Simulation summary

1. Bi2Br3I3, isolated sheet: HSE06@PBE (remark: doubtful) ionisation energy 7.31 eV
2. AlPS4 (space group I222): PBE+D3(BJ) (remark: without LO-TO splitting) ω_max(Γ) 577 cm^-1
3. Ag5Ti2F13 (space group C2/m): DFT-HSE06 calculated E_g 3.56 eV
4. Ga2O3 (space group C2/c), on the lattice of Al2O3: DFT-PBEsol (remark: without LO-TO splitting) ω_max(Γ) 782 cm^-1 [lab value: unstrained Ga2O3 (beta, monoclinic, C2/m): highest zone-centre phonon = 767.3 cm⁻¹ (293 K, polarized micro-Raman)]
5. LaHfNO2 (space group Pmma): SevenNet-0 (machine-learned potential) (remark: without LO-TO splitting) ω_max(Γ) 822 cm^-1
6. PbMgFeH6 (space group F-43m), at 4 GPa: DFT-r2SCAN calculated lowest direct bandgap 1.028 eV
7. Zn4GeSiO8 (space group I-4), +2% uniaxial strain along [110], other dimensions held: PBEsol+D3 (remark: doubtful) hole conductivity effective mass (directional harmonic mean) 3.785 m_e
8. CuAu-ordered InGaSb2 (space group P-4m2): SevenNet-l3i5 (machine-learned potential) frequency of the lowest Γ-point optical mode (negative values denote imaginary frequencies) 42.13 cm^-1
9. WMoS4, isolated sheet, -0.5% biaxial strain in its plane: DFT-PBEsol electron affinity χ 4.12 eV
10. GaBNP (space group P-6m2), -1.2% biaxial strain in the (0001) plane: CHGNet 0.3.0+D3(BJ) (machine-learned potential) volume 14.8 A^3/atom
11. IrMoO5 (space group Amm2), -0.8% biaxial strain in the (001) plane: SevenNet-0 (machine-learned potential) volume 13.6 A^3/atom
12. AgCu (space group P3m1), -0.75% biaxial strain in the (11-20) plane: DFT-r2SCAN volume 14.5 A^3/atom
13. w-AlN: HSE06@PBE calculated E_g 5.62 eV [lab value: band gap = 6.2 eV (2H, direct)]
14. NbMoS3Se (space group P3m1): optB88-vdW formation energy from the elements -1.03 eV atom⁻¹
15. Ga2SeS (space group P3m1), -1.5% biaxial strain in the (0001) plane: r2SCAN+rVV10 hole conductivity effective mass (directional harmonic mean) 0.366 m_e
16. MgZn3O4 (space group I-42m), +1.5% biaxial strain in the (100) plane: DFT-PBE volume 12.4 A^3/atom
17. SnSi3O8 (space group Fmm2), at 4 GPa: WC electron band mass 6.75 m_e
18. Ca3Al2N4 (space group C2/c), +2% uniaxial strain along [001], other dimensions held: HSE06@PBE calculated E_g 4.01 eV
19. Pd2Mg3 (space group P-3m1): DFT-PBEsol ρ × λ parallel to the c axis 9.526 10⁻¹⁶ Ω m²
20. PbZnS2 (space group R-3m), -4.5% biaxial strain in the (0001) plane, other dimensions held: AM05 hole conductivity effective mass (directional harmonic mean) 0.301 m_e
21. Li2ZrWO6 (space group R3): PET-OMat-S+D3(BJ) (machine-learned potential) frequency of the lowest Γ-point optical mode (negative values denote imaginary frequencies) 152.2 cm^-1
22. tetragonal BiOCl (space group P4/nmm), +2% uniaxial strain along [001]: GW (G0W0 from PBE) calculated lowest direct bandgap 3.925 eV [lab value: unstrained BiOCl (P4/nmm): smallest direct gap = 3.5 eV (298 K, optical absorption)]
23. CuAl3 (space group P4/mmm): WC (remark: doubtful) Fermi velocity averaged over the Fermi surface 10.28 10⁵ m/s
24. BaAlBO3F2 (space group P-62c), +0.75% uniaxial strain along [0001]: WC (remark: doubtful) hole conductivity effective mass (directional harmonic mean) 5.309 m_e